Within BLYP, CaNiCu₄ (P6̄m2) is found to have a computed electronic band gap of 0.00 eV. α-BiFeO₃ (ε_biax = +1% in the (101̄0) plane) was studied in DFT-PBEsol, where its softest optical mode frequency at q = 0 (negative if unstable) equals 86.23 cm⁻¹. Measurements on unstrained GaN (P63mc) find a volume of 11.52 Å³/atom (diffraction). Within TM, NaCl-type GaN (ε_biax = -1% in the (111) plane) is found to have a volume of 9.4 Å³ per atom. Within r²SCAN+rVV10, WPt2SSe5 (P3m1) is found to have a softest optical mode frequency at q = 0 (negative if unstable) of 19.36 cm⁻¹.